Calculated properties

ScIrF6 [R-3]; r2SCAN meta-GGA; electron density of states mass 9.1 m_e; effective density of conduction states at 300 K 6.9e+20 per cm³; distance to the next conduction band 0.00 eV; hole mass 12 m_e; hole density of states mass 21 m_e; effective density of valence states at 300 K 2.4e+21 per cm³
Ca2MgAu3 [P-3m1]; r2SCAN meta-GGA; formation energy -0.72 eV per atom
Cu3Zn(OH)6Cl2 [P-3m1]; r2SCAN+U+rVV10; mean Bader charge (Cu) 1.23 e; mean Bader charge (Zn) 1.43 e; mean Bader charge (O) -1.21 e; mean Bader charge (H) 0.60 e; mean Bader charge (Cl) -0.74 e
FeSbTe [Pmn21]; r2SCAN meta-GGA; formation energy -0.01 eV per atom
Nb3AsS3 [P63/m]; r2SCAN meta-GGA; bulk modulus 93 GPa
K2PtSe2 [Immm]; r2SCAN+rVV10; electrons per atom (filled shells, K 3p) 6.0; band centre from the valence band top (filled shells, K 3p) -14.10 eV; electrons per atom (filled shells, Pt 5d) 8.8; band centre from the valence band top (filled shells, Pt 5d) -2.53 eV; electrons per atom (filled shells, Se 4p) 4.8; band centre from the valence band top (filled shells, Se 4p) -2.66 eV
TlH2Cl3 [C2/c]; r2SCAN meta-GGA; electron density of states mass 1.4 m_e; effective density of conduction states at 300 K 4.3e+19 per cm³; distance to the next conduction band 0.26 eV; hole mass 1.3 m_e; hole density of states mass 2.0 m_e; effective density of valence states at 300 K 7.1e+19 per cm³
CuAu2Ga2 [Cmc21]; r2SCAN meta-GGA; absorption of a small sphere in water (400 to 700 nm) 13 μm²/μm³; absorption of a small sphere in water (700 to 1350 nm) 3.1 μm²/μm³
AgIrBr6 [C2/m]; r2SCAN+rVV10; mean Bader charge (Ag) 0.64 e; mean Bader charge (Ir) 0.76 e; mean Bader charge (Br) -0.23 e
V4SnC2As [P-6m2]; r2SCAN meta-GGA; mean Bader basin volume (V) 9.2 Å³; mean Bader basin volume (Sn) 23.0 Å³; mean Bader basin volume (C) 11.5 Å³; mean Bader basin volume (As) 18.4 Å³
C2H6MnO6P2 [P-1]; r2SCAN+rVV10; bulk modulus 59 GPa
TaFeSi [P21/m]; r2SCAN meta-GGA; formation energy -0.51 eV per atom
MgNi9In2 [R-3m]; r2SCAN meta-GGA; states at the Fermi level per eV per atom of its element (Ni 3d) 0.80; states at the Fermi level per eV per atom of its element (In 5s) 0.16; states at the Fermi level per eV per atom of its element (In 5p) 0.17
YbPt [Pnma]; r2SCAN meta-GGA; volume 21.7 Å³ per atom; vs expt.: volume = 20.63 Å³/atom (diffraction)
LaCo3 [R-3m]; r2SCAN meta-GGA; elastic constant (C11) 188 GPa; elastic constant (C12) 83.1 GPa; elastic constant (C13) 42.3 GPa; elastic constant (C33) 130 GPa; elastic constant (C44) 16.7 GPa; elastic constant (C14) 6.2 GPa
Ti4SiN3 [P63/mmc]; r2SCAN meta-GGA; states at the Fermi level 0.45 per eV per atom
MnTi4Te8 [C2/m]; r2SCAN+rVV10; calculated band gap 0.00 eV
Ga2TeSe2 [Cc]; r2SCAN+rVV10 shifted to the HSE06 gap; calculated onset above band gap 0.13 eV; onset of direct absorption at 10 per μm 2.96 eV; direct absorption at 589 nm 0.00 per μm; efficiency of an ideal solar cell 0.5 μm thick by direct absorption 16.5 %
Sr2PtInO6 [Fm-3m]; r2SCAN meta-GGA; nearest neighbours (Pt–O) 1.96 Å; nearest neighbours (In–O) 2.09 Å; nearest neighbours (Sr–O) 2.86 Å
Rb2MoO4 [C2/m]; GW (G0W0@r2SCAN); calculated least direct gap 7.51 eV; quasiparticle weight at valence top 0.77; quasiparticle weight at conduction bottom 0.87; calculated band gap with spin-orbit coupling 7.36 eV; calculated least direct gap with spin-orbit coupling 7.51 eV
La2Pd4AuGa3 [P-4m2]; r2SCAN meta-GGA; electrons per atom (filled shells, Au 5d) 9.6; band centre from the Fermi level (filled shells, Au 5d) -4.73 eV; electrons per atom (filled shells, Ga 4s) 1.2; band centre from the Fermi level (filled shells, Ga 4s) -6.52 eV; electrons per atom (filled shells, Ga 4p) 2.1; band centre from the Fermi level (filled shells, Ga 4p) -2.77 eV
Ga2TeS2 [Cc]; r2SCAN+rVV10; electrons per atom (filled shells, Ga 4s) 1.0; band centre from the valence band top (filled shells, Ga 4s) -7.33 eV; electrons per atom (filled shells, Ga 4p) 1.7; electrons per atom (filled shells, Te 5s) 1.7; band centre from the valence band top (filled shells, Te 5s) -10.59 eV; electrons per atom (filled shells, Te 5p) 4.1
Cu9Fe9S16 [P-42m]; r2SCAN meta-GGA; permittivity at 633 nm (ε1) 7.7; permittivity at 633 nm (ε2) 17
DyMo6Se8 [R-3]; r2SCAN meta-GGA; mean interband ε2 from 800 to 2500 nm 3.8